DFT results

| crystal | symmetry | functional | average volume per atom [Å³/atom] | lab value |
|---|---|---|---|---|
| Hf2Si2SeS | P4mm | r²SCAN | 17.5 | - |
| Y2Ru2In | P4/mbm | r²SCAN | 21.2 | - |
| AgAuBr<sub>2</sub> (silver gold bromide) | Pccm | vdW-DF-cx | 26.2 | - |
| ScIrS (scandium iridium sulfide) | F-43m | r²SCAN | 17.6 | - |
| ZrI<sub>2</sub> (zirconium iodide) | Pmn2<sub>1</sub> | r2SCAN+rVV10 | 32.2 | volume 31.73 Å³/atom (diffraction) |
| delafossite CuGaO<sub>2</sub> | - | HSE06 | 11.0 | volume 11.32 Å³/atom (diffraction) |
| KLiBeO<sub>2</sub> (potassium lithium beryllium oxide) | C2/c | r²SCAN | 10.1 | - |
| RbBaAs (rubidium barium arsenide) | P6<sub>3</sub>/mmc | r2SCAN+rVV10 | 34.0 | - |
| PbHgO3 | R-3c | r²SCAN | 14.1 | - |
| Tl<sub>2</sub>HfSe<sub>3</sub> (thallium hafnium selenide) | P2<sub>1</sub>/m | r2SCAN+rVV10 | 27.8 | volume 27.78 Å³/atom (296 K, diffraction) |
| GeSi2O6 | P42/mnm | r²SCAN | 8.3 | - |
| Ba<sub>8</sub>Ti<sub>3</sub>SiS<sub>16</sub> | Pm | r²SCAN | 27.6 | - |
| BaHfTe<sub>4</sub> (barium hafnium telluride) | C2/m | r2SCAN+rVV10 | 33.0 | - |
| α-NaOH | - | r²SCAN | 10.6 | NaOH (P21/m): volume 10.98 Å³/atom (diffraction) |
| PdCdSb (palladium cadmium antimonide) | F-43m | r²SCAN | 21.9 | - |
| BeSi<sub>3</sub>P<sub>2</sub> | I-4m2 | r²SCAN | 17.9 | - |